Calculated properties

[HISS+SOC] CsLiTe2Zn (#119): calculated minimum vertical band gap = 2.405 eV
[PBEsol+D3] Br6CaLaNa (#143), -0.75% biaxial strain in the (11-20) plane: calculated minimum vertical band gap = 3.186 eV
[r2SCAN] MgS2Se2Zn3 (#42): calculated minimum vertical band gap = 2.435 eV
[LDA] AgCuCdSnSeS3 (P1) (remark: doubtful: the gap is so narrow that the bands may be crossed or inverted): calculated minimum vertical band gap = 0.051 eV
[HSE06] Al4In3P7 (#160): calculated minimum vertical band gap = 2.540 eV
[LDA] Ag2BaS4Sn (#23): calculated minimum vertical band gap = 1.017 eV
[LDA] As2BGa (#115), at 6 GPa: calculated minimum vertical band gap = 0.589 eV
[r2SCAN] GeS2 (#43): calculated minimum vertical band gap = 2.884 eV
[LDA] At4Cd4Cl3F (#121): calculated minimum vertical band gap = 0.566 eV
[HSEsol+SOC] ordered Ga0.75Al0.25N (#160): calculated minimum vertical band gap = 3.543 eV; vs measured: Ga0.75Al0.25N (alloy, P63mc): band gap 3.95 eV (film, 106 nm, 300 K, spectroscopic ellipsometry)
[r2SCAN] As2B3Sb (#115): calculated minimum vertical band gap = 0.833 eV
[HSE06] AlAs4GaIn2 (#160): calculated minimum vertical band gap = 0.746 eV
[PBEsol] Mg2GaPN4 (Pmn21): calculated minimum vertical band gap = 2.538 eV
[r2SCAN] O5Ta2 (#59), +3% uniaxial strain along [010], other dimensions held: calculated minimum vertical band gap = 3.316 eV; vs measured: unstrained O5Ta2 (Amm2): band gap 4.0 eV (powder, diffuse reflectance)
[PBE0] AgCd2InS4 (I-42m), at 3 GPa: calculated minimum vertical band gap = 2.504 eV
[optB88-vdW] CdN2Si (#122), +1.2% biaxial strain in the (001) plane: calculated minimum vertical band gap = 2.288 eV